Calculated properties

Task: estimate the HSE06 result for LiNiO2 (P21/c, No. 14).
Answer: calculated least direct gap 2.62 eV
Experimentally, LiNiO2 (R-3m) has a band gap of 0.4 eV (powder).

Q: What does r²SCAN give for Ca2MgGaN (P4/mmm, No. 123)?
A: The unscreened plasma energy of free electrons is 3.16 eV, the least unscreened plasma energy over polarisations is 1.89 eV, the lowest plasmon is 1.60 eV, the width of clear window above plasmon is 0.00 eV, the sunlight absorbed by an opaque piece is 53 % and the daylight through a 10 nm film is 60 %.

Q: What does r²SCAN+U give for Ba2CoRuO6 (I4/mmm, No. 139)?
A: The largest spin moment within a sphere is 2.72 μB.

Task: estimate the r²SCAN+U result for VBO3 (P21/m, No. 11).
Answer: mean Bader basin volume (V) 8.1 Å³, mean Bader basin volume (B) 1.5 Å³ and mean Bader basin volume (O) 12.6 Å³

Q: What does r²SCAN+U give for Sr2CrNpO6 (P-1, No. 2)?
A: The mean Bader basin volume (Sr) is 16.4 Å³, the mean Bader basin volume (Cr) is 7.7 Å³, the mean Bader basin volume (Np) is 14.4 Å³ and the mean Bader basin volume (O) is 13.3 Å³.

Q: What does r²SCAN give for Hf3TaNi12 (P4/mmm)?
A: The absorption of a small sphere in water (400 to 700 nm) is 7.6 μm²/μm³ and the absorption of a small sphere in water (700 to 1350 nm) is 1.7 μm²/μm³.

Task: estimate the r²SCAN result for Y2AuAl2 (P4/mbm).
Answer: resistivity times mean free path along worst axis 22.6 ×10⁻¹⁶ Ω m²

Task: estimate the r²SCAN+rVV10 result for La2InBi4 (P-4m2, No. 115).
Answer: resistivity times mean free path along worst axis 144 ×10⁻¹⁶ Ω m²

Q: What does r²SCAN give for Ca5Mg2Ga2 (Cmce, No. 64)?
A: The states at the Fermi level is 0.81 per eV per atom.

Task: estimate the r²SCAN result for Y3Co6Sn5 (Immm, No. 71).
Answer: calculated band gap with spin-orbit coupling 0.00 eV

Q: What does r²SCAN give for CuS3Br (Pmna, No. 53)?
A: The field gradient Vzz (Cu) is -2.25 ×10²¹ V/m², the field gradient's asymmetry (Cu) is 0.37, the quadrupole coupling size (Cu) is 11.9 MHz, the highest NQR line (Cu) is 6.11 MHz, the field gradient Vzz (Br) is 22.3 ×10²¹ V/m² and the field gradient's asymmetry (Br) is 0.14.

Q: What does r²SCAN give for Rb3Ca2BiO6 (C2/m, No. 12)?
A: The elastic constant (C44) is 28.8 GPa, the elastic constant (C55) is 31.8 GPa, the elastic constant (C66) is 49.1 GPa, the elastic constant (C15) is -4.8 GPa, the elastic constant (C25) is 5.3 GPa and the elastic constant (C35) is 0.7 GPa.

Task: estimate the r²SCAN+rVV10 shifted to the HSE06 gap result for CrTe2I (C2/m, No. 12).
Answer: calculated onset above band gap 0.28 eV, onset of direct absorption at 10 per μm 1.52 eV, direct absorption at 589 nm 29 per μm and efficiency of an ideal solar cell 0.5 μm thick by direct absorption 24.0 %

Task: estimate the r²SCAN result for Ca2LaNi3Pt6 (R-3m, No. 166).
Answer: net spin moment (with spin-orbit coupling) 1.64 μB per formula unit

Task: estimate the r²SCAN+rVV10 result for C8H12BiCu2I5N4 (P-1, No. 2).
Answer: density 3.55 g/cm³

Q: What does r²SCAN give for La2NiPtSi4 (Amm2, No. 38)?
A: The absorption of a small sphere in water (400 to 700 nm) is 19 μm²/μm³ and the absorption of a small sphere in water (700 to 1350 nm) is 5.5 μm²/μm³.

Q: What does r²SCAN give for MoFe5Pt6 (Immm, No. 71)?
A: The net magnetic moment is 1.32 μB per atom.

Task: estimate the r²SCAN+rVV10 result for CaLaCo (C2/m, No. 12).
Answer: mean Bader basin volume (Ca) 21.7 Å³, mean Bader basin volume (La) 40.3 Å³ and mean Bader basin volume (Co) 25.0 Å³

Task: estimate the r²SCAN+U+rVV10 result for Mn5VO12 (C2/m).
Answer: bulk over shear modulus 1.51, longitudinal sound speed 5.70 km/s, transverse sound speed 3.38 km/s, mean sound speed 3.74 km/s, Debye temperature 509 K and minimum lattice thermal conductivity 1.4 W/(m K)

Q: What does r²SCAN give for La2ZnIn2 (C2/m)?
A: The formation energy is -0.60 eV per atom.

Task: estimate the r²SCAN result for MgMnZn4 (F-43m).
Answer: log moment slope with log volume 0.37 and hydrostatic bulk modulus 84.6 GPa

Q: What does r²SCAN give for TaV5Ir2 (P-4m2)?
A: The shear modulus is 131 GPa, the Young's modulus is 336 GPa, the Poisson ratio is 0.28, the density is 12.1 g/cm³, the hydrostatic bulk modulus is 254 GPa and the universal anisotropy index is 0.27.

Task: estimate the r²SCAN result for HfCo5P2 (Immm, No. 71).
Answer: field gradient Vzz (Hf) 15.5 ×10²¹ V/m², field gradient's asymmetry (Hf) 0.05, quadrupole coupling size (Hf) 1263 MHz, highest NQR line (Hf) 271 MHz, field gradient Vzz (P) 2.91 ×10²¹ V/m² and field gradient's asymmetry (P) 0.81

Task: estimate the r²SCAN result for Zr2GeSi (P21/m).
Answer: unscreened plasma energy of free electrons 3.39 eV, least unscreened plasma energy over polarisations 3.16 eV, lowest plasmon 17.83 eV, sunlight absorbed by an opaque piece 46 %, daylight through a 10 nm film 26 % and width of hyperbolic range 0.00 eV

Q: What does r²SCAN give for Ti2PdCu (I4/mmm, No. 139)?
A: The interband ε2 (3 eV) is 13 and the interband ε2 (5 eV) is 9.4.

Q: What does r²SCAN give for ScHfGaGe3 (Amm2, No. 38)?
A: The calculated band gap with spin-orbit coupling is 0.00 eV.

Task: estimate the r²SCAN result for SmPt4In (F-43m, No. 216).
Answer: permittivity at 633 nm (ε1) 7.6 and permittivity at 633 nm (ε2) 28

Task: estimate the r²SCAN result for Ca2MgZn4Al3 (P-4m2, No. 115).
Answer: volume 20.1 Å³ per atom

Task: estimate the r²SCAN result for SrPuO2(SeO3)2 (P-1).
Answer: volume 16.6 Å³ per atom

Q: What does HSE06 give for Ra2PbCeO6 (R-3, No. 148)?
A: The calculated band gap is 3.67 eV.

Q: What does r²SCAN give for Rh4Si3As (Pm)?
A: The mean Bader basin volume (Rh) is 16.5 Å³, the mean Bader basin volume (Si) is 11.1 Å³ and the mean Bader basin volume (As) is 14.7 Å³.

Task: estimate the r²SCAN result for Ce3Cu3Sb4 (I-43d, No. 220).
Answer: quadrupole coupling size (Sb) 236 MHz and highest NQR line (Sb) 70.8 MHz